Compound  Symmetry  System  Theory  Result  experiment
ordered Al₀.₂₅Ga₀.₇₅Sb  Cm, No. 8  -  LDA  crystallographic density Dx 5.354 g cm⁻³; average nearest-neighbour interatomic distance 2.624 angstrom; unit-cell edge length a 15.95 angstrom; cell parameter along the b axis 4.285 angstrom; lattice parameter c 7.413 angstrom; conventional-cell β 117.7 °  -
lead scandium tantalum oxide (Pb₂ScTaO₆)  P4/mmm, No. 123  -  LDA  crystallographic density Dx 9.397 g cm⁻³; average nearest-neighbour interatomic distance 2.123 angstrom; unit-cell edge length a 4.009 angstrom; lattice parameter c 8.094 angstrom; average nearest-neighbor distance at the 12-coordinate Pb site 2.854 angstrom  -
cubic disilver oxide  -  -1.6% biaxial strain in the (001) plane  PBE  crystallographic density Dx 6.906 g cm⁻³; average nearest-neighbour interatomic distance 2.085 angstrom; shortest center-to-vertex distance in the Ag coordination polyhedron 2.085 angstrom; maximum first-shell Ag–neighbour separation r_max 2.085 angstrom; out-of-plane strain normal to (001) 3.006 %  unstrained Ag2O (cubic, Pn-3m): density 7.243 g/cm³ (298 K, X-ray density)
rock-salt TaC  Fm-3m  -1% biaxial strain in the (001) plane  PBE  crystallographic density Dx 14.52 g cm⁻³; average nearest-neighbour interatomic distance 2.217 angstrom; shortest center-to-vertex distance in the C coordination polyhedron 2.217 angstrom; maximum first-shell C–neighbour separation r_max 2.245 angstrom; out-of-plane strain normal to (001) 0.274 %  unstrained TaC (NaCl type, Fm-3m): density 14.5 g/cm³ (X-ray density)
Ga2AlP3  Cc  -  PBEsol  crystallographic density Dx 3.551 g cm⁻³; average nearest-neighbour interatomic distance 2.355 angstrom; unit-cell edge length a 11.52 angstrom; cell parameter along the b axis 6.654 angstrom; lattice parameter c 7.401 angstrom; conventional-cell β 121.3 °  -
hafnium(IV) sulfide (HfS₂)  I4₁/amd, No. 141  -  PBE  crystallographic density Dx 5.628 g cm⁻³; average nearest-neighbour interatomic distance 2.525 angstrom; unit-cell edge length a 5.035 angstrom; lattice parameter c 11.29 angstrom; average nearest-neighbor distance at the 3-coordinate S site 2.532 angstrom  HfS2 (hexagonal, P-3m1): density 6.03 g/cm³ (theoretical density)
Hf₃Co₃GeSi₂  P6̄, No. 174  -  PBEsol  crystallographic density Dx 10.85 g cm⁻³; average nearest-neighbour interatomic distance 2.495 angstrom; unit-cell edge length a 6.257 angstrom; lattice parameter c 3.796 angstrom; average nearest-neighbor distance at the 15-coordinate Hf site 2.925 angstrom  -
zinc-blende ZrC  F-43m  -  PBE  crystallographic density Dx 5.197 g cm⁻³; average nearest-neighbour interatomic distance 2.204 angstrom; unit-cell edge length a 5.091 angstrom; closest interatomic contact involving zirconium 2.204 angstrom  ZrC (Fm-3m): density 6.7 g/cm³ (ceramic, bulk density)
ordered GaSe₀.₇₅S₀.₂₅  P3m1, No. 156  -  PBE+D3(BJ)  crystallographic density Dx 4.780 g cm⁻³; average nearest-neighbour interatomic distance 2.435 angstrom; unit-cell edge length a 3.727 angstrom; lattice parameter c 15.82 angstrom; average nearest-neighbor distance at the 4-coordinate Ga site 2.443 angstrom  -
Ta2As3  C2/m  -  PBEsol  crystallographic density Dx 10.53 g cm⁻³; average nearest-neighbour interatomic distance 2.567 angstrom; unit-cell edge length a 13.65 angstrom; cell parameter along the b axis 3.311 angstrom; lattice parameter c 9.929 angstrom; conventional-cell β 124.4 °  -
GaBAsSb  R3m, No. 160  -  PBE  crystallographic density Dx 5.455 g cm⁻³; average nearest-neighbour interatomic distance 2.246 angstrom; unit-cell edge length a 3.889 angstrom; lattice parameter c 19.33 angstrom; average nearest-neighbor distance at the 4-coordinate B site 2.295 angstrom  -
ordered In₀.₈₇₅Ga₀.₁₂₅P₀.₁₂₅Sb₀.₈₇₅  Cm, No. 8  -  PBEsol  crystallographic density Dx 5.610 g cm⁻³; average nearest-neighbour interatomic distance 2.709 angstrom; unit-cell edge length a 29.54 angstrom; cell parameter along the b axis 4.517 angstrom; lattice parameter c 7.825 angstrom; conventional-cell β 95.09 °  -
CSiO₄  P6̄m2, No. 187  -  r2SCAN  crystallographic density Dx 2.174 g cm⁻³; average nearest-neighbour interatomic distance 1.420 angstrom; unit-cell edge length a 4.825 angstrom; lattice parameter c 7.887 angstrom; average nearest-neighbor distance at the 4-coordinate C site 1.362 angstrom  -
NbMnSi  P-62m  -  PBEsol  crystallographic density Dx 7.245 g cm⁻³; average nearest-neighbour interatomic distance 2.439 angstrom; unit-cell edge length a 6.369 angstrom; lattice parameter c 3.444 angstrom; average nearest-neighbor distance at the 9-coordinate Si site 2.500 angstrom  a = 6.416, c = 3.553 Å (diffraction)
carbon dioxide (CO₂)  P4₂/mnm, No. 136  -  r2SCAN  crystallographic density Dx 2.649 g cm⁻³; average nearest-neighbour interatomic distance 1.458 angstrom; lattice parameter c 2.135 angstrom; closest interatomic contact involving carbon 1.458 angstrom  CO2 (solid, Pa-3): density 1.627 g/cm³ (143 K)
lithium hexafluoromanganate(IV) (Li₂MnF₆)  P3̄1c, No. 163  -  PBEsol  crystallographic density Dx 3.252 g cm⁻³; average nearest-neighbour interatomic distance 1.865 angstrom; unit-cell edge length a 4.930 angstrom; lattice parameter c 8.872 angstrom; closest interatomic contact involving manganese 1.813 angstrom  -